DFT results

LaPbAlNbO6 [F-43m], -4.5% biaxial strain in the (001) plane by r²SCAN => density of states within about 0.2 eV of the Fermi level 0.434 states/eV per atom, energy relative to the unstrained cell 54.02 meV/atom, mean in-plane stress, positive in tension -18.11 GPa
Ti3Ir3GeSi2 [P-6], +2% biaxial strain in the (0001) plane by LDA => density of states within about 0.2 eV of the Fermi level 0.878 states/eV per atom
cubic VGe$_3$ [Pm$\bar{3}$n], +2.4% uniaxial deformation along [111], cell otherwise fixed by SCAN => density of states within about 0.2 eV of the Fermi level 0.529 states/eV per atom, spin polarisation near the Fermi level -1.43 %, largest spin moment on one atom 1.901 μB
fluorite-type CoSi$_2$ [Fm$\bar{3}$m] by LDA => density of states within about 0.2 eV of the Fermi level 0.332 states/eV per atom, mean Fermi velocity 7.686 10⁵ m/s
CeMg [Pm-3m] by PW91 (remark: doubtful) => density of states within about 0.2 eV of the Fermi level 3.431 states/eV per atom
MnFePtCo5 [Pmmm], +1% uniaxial strain along [010] by PBEsol => density of states within about 0.2 eV of the Fermi level 1.258 states/eV per atom, spin polarisation near the Fermi level -36.66 %, largest spin moment on one atom 2.943 μB
rhombohedral PdAu [R$\bar{3}$m], under biaxial strain of +1.5% in the (10$\bar{1}$0) plane by PBEsol => density of states within about 0.2 eV of the Fermi level 0.650 states/eV per atom, mean Fermi velocity 5.184 10⁵ m/s, energy relative to the unstrained cell 5.062 meV/atom, mean in-plane stress, positive in tension 3.400 GPa
hexagonal MoTaS$_2$Se$_2$ [P$\bar{6}$m2] by PBE+D3(BJ) => density of states within about 0.2 eV of the Fermi level 0.451 states/eV per atom
rhombohedral CoNi$_2$Pd$_2$ [R3m] by vdW-DF => density of states within about 0.2 eV of the Fermi level 1.317 states/eV per atom, spin polarisation near the Fermi level -73.63 %, largest spin moment on one atom 1.775 μB
Ni2MnIn [Fm-3m], -1.6% biaxial strain in the (001) plane by PBE => density of states within about 0.2 eV of the Fermi level 0.704 states/eV per atom, mean Fermi velocity 4.405 10⁵ m/s, spin polarisation near the Fermi level -35.97 %, largest spin moment on one atom 3.460 μB, energy relative to the unstrained cell 0.975 meV/atom, mean in-plane stress, positive in tension -0.584 GPa; vs measured: unstrained Ni2MnIn (Fm-3m): ordered moment 3.7 μB (for Mn, 15 K, XMCD)
RuIr3GeSi3 [R3], on the lattice of RuCo3GeSi3 by r²SCAN => density of states within about 0.2 eV of the Fermi level 0.465 states/eV per atom
tetragonal FeSe [P4/nmm] by LDA (remark: doubtful) => density of states within about 0.2 eV of the Fermi level 0.697 states/eV per atom, mean Fermi velocity 2.683 10⁵ m/s
tetragonal HfNi$_2$Si$_2$ [I4/mmm], +2% uniaxial deformation along [001], cell otherwise fixed by PBEsol => density of states within about 0.2 eV of the Fermi level 0.554 states/eV per atom, energy relative to the unstrained cell 4.538 meV/atom, uniaxial stress, positive in tension 5.554 GPa
rhombohedral Sn$_2$ZrNbO$_6$ [R3m] by PBE => density of states within about 0.2 eV of the Fermi level 0.432 states/eV per atom
SiC [P63/mmc] by PBEsol => density of states within about 0.2 eV of the Fermi level 0.116 states/eV per atom
hexagonal ordered Si$_{0.5}$Ge$_{0.5}$ [P6$_3$/mmc] by r²SCAN => density of states within about 0.2 eV of the Fermi level 0.342 states/eV per atom, mean Fermi velocity 11.62 10⁵ m/s, energy relative to the C2/m structure 456.9 meV/atom
AlB2-type ZrB$_2$, under uniaxial strain of +3.6% in the [11$\bar{2}$0] direction by PBEsol => density of states within about 0.2 eV of the Fermi level 0.108 states/eV per atom, energy relative to the unstrained cell 20.48 meV/atom, uniaxial stress, positive in tension 18.04 GPa
Pd5TlAs [P4/mmm], -1% uniaxial strain along [100] by PBEsol => density of states within about 0.2 eV of the Fermi level 0.149 states/eV per atom, energy relative to the unstrained cell 0.574 meV/atom, uniaxial stress, positive in tension -1.065 GPa
hcp Sn [P63/mmc], at 1.5 GPa by LDA => density of states within about 0.2 eV of the Fermi level 0.518 states/eV per atom
cubic Li$_2$AuSn [F$\bar{4}$3m], under biaxial strain of -2.4% in the (111) plane by PBEsol+D3(BJ) => density of states within about 0.2 eV of the Fermi level 0.245 states/eV per atom, mean Fermi velocity 10.51 10⁵ m/s
monoclinic NiFe [C2/m] by PBE => density of states within about 0.2 eV of the Fermi level 0.863 states/eV per atom, mean Fermi velocity 3.041 10⁵ m/s, spin polarisation near the Fermi level -63.12 %, largest spin moment on one atom 2.642 μB; vs measured: NiFe (alloy, Fm-3m): ordered moment 2.6 μB (for Fe, neutron diffuse scattering)
hexagonal MoN [P6$_3$/mmc], (0001) in-plane biaxial strain of -2.4%, no out-of-plane cell relaxation by PBEsol => density of states within about 0.2 eV of the Fermi level 0.347 states/eV per atom, energy relative to the unstrained cell 32.83 meV/atom, mean in-plane stress, positive in tension -23.73 GPa
cubic Mn$_3$SnC [Pm$\bar{3}$m] by vdW-DF2 => density of states within about 0.2 eV of the Fermi level 0.747 states/eV per atom, spin polarisation near the Fermi level -38.52 %, largest spin moment on one atom 1.050 μB; vs measured: ordered moment 2.4 μB (cubic antiperovskite, powder, for Mn, neutron diffraction)
PbCdCs<sub>2</sub>H<sub>6</sub> [Fm-3m, #225] by PBEsol+D3 => density of states within about 0.2 eV of the Fermi level 0.110 states/eV per atom